How well do first-principles methods describe Z phase (NbCrN)?

Lattice constant c
- calculated, r²SCAN: 7.359 Å
- calculated, GGA-PBEsol: 7.269 Å
- calculated, GGA-PBE: 7.368 Å
- lab: 7.391 Å (Z phase, tetragonal)
- lab: 7.36 Å (powder X-ray diffraction)

Lattice constant a
- calculated, GGA-PBEsol: 2.995 Å
- calculated, GGA-PBE: 3.022 Å
- calculated, r²SCAN: 3.007 Å
- lab: 3.037 Å (diffraction)
- lab: 3.029 Å (powder X-ray diffraction)

Volume
- calculated, SOGGA: 10.81 Å³/atom
- calculated, DFT-LDA: 10.69 Å³/atom
- calculated, PET-OMAD-S (machine-learned potential): 10.94 Å³/atom
- calculated, r2SCAN+SOC: 11.1 Å³/atom
- calculated, r2SCAN+rVV10: 11.21 Å³/atom
- calculated, GGA-PBE: 11.22 Å³/atom
- calculated, PET-OMat-S (machine-learned potential): 11.35 Å³/atom
- calculated, r²SCAN: 11.1 Å³/atom
- calculated, GGA-PBEsol: 10.9 Å³/atom
- calculated, MACE-MPA-0 (machine-learned potential): 11.33 Å³/atom
- calculated, HSE12s: 10.79 Å³/atom
- calculated, HSE: 10.87 Å³/atom
- calculated, OFR2: 10.96 Å³/atom
- calculated, HISS: 10.78 Å³/atom
- lab: 11.36 Å³/atom (diffraction)